Computed values

compound, space group, case, functional, remark, net moment [μB per atom], observed
FeNi2Ge, P4/mmm, -, r2SCAN, not the ground state, 0.83, -
BaMnSb2, I4/mmm, +1% biaxial strain in the (001) plane, PBE, -, 0.00, -
Bi2RuFeO6, R3, -, PBE+U, -, 0.60, -
YFe2CoH6, Amm2, -, PBE, -, 0.29, -
BaZrNi10, P6/mmm, -1% isotropic strain within the (0001) plane, PBE, -, 0.26, -
Ni4FeRu3, R-3m, at 2.5 GPa, RPBE, -, 0.59, -
Ba2H6CoO6, P21/c, +3.6% isotropic strain within the (010) plane, HSE06, -, 0.20, -
HfVO4, P-4m2, -, PBE+U, -, 0.17, -
SrAuMnAs2, I-4m2, -, WC, -, 0.80, -
Ti2VSnSe8, P-3m1, -3.6% isotropic strain within the (0001) plane, LDA, -, 0.05, -
MnCdTe2, R3m, pressurized to 2 GPa, PBEsol, not the ground state, 1.25, -
tetrataenite (NiFe), -, -, PBE, -, 1.61, "Fe0.5Ni0.5 (alloy, Fm-3m): saturation moment per atom 1.65 μB (magnetisation)"
L12 Ni3Pt, Pm-3m, -, LAK, -, 0.77, "saturation moment per atom 0.415 μB (Cu3Au type, 0 K, ordered state)"
Li2NiW2O8, P-1, -, PBEsol, -, 0.15, -
CoCO3, R-3c, +3% uniaxial strain along [0001], PBE, -, 0.00, -
VOCl, Pmmn, -, r²SCAN+D3(BJ), -, 0.67, -
Ru2FeNi, C2/m, +1.2% isotropic strain within the (001) plane, PW91, -, 0.59, -
laihunite (Fe3Si2O8), -, -, r2SCAN, -, 0.00, -
TiVO4, P-421m, -, revPBE, -, 0.17, -
Hf2TiNbO8, P1, -, r2SCAN, -, 0.08, -
L12 Pt3Ni, Pm-3m, +1% biaxial strain in the (001) plane, PBE, -, 0.00, -
Ba2FeTaO6, P4/mmm, "-4.5% strain along [110], no Poisson relaxation", r2SCAN, not the ground state, 0.46, -
Ba2FeNbO6, P4/mmm, -, LAK, -, 0.48, -
InFePI, P4mm, -, rev-vdW-DF2, -, 0.37, -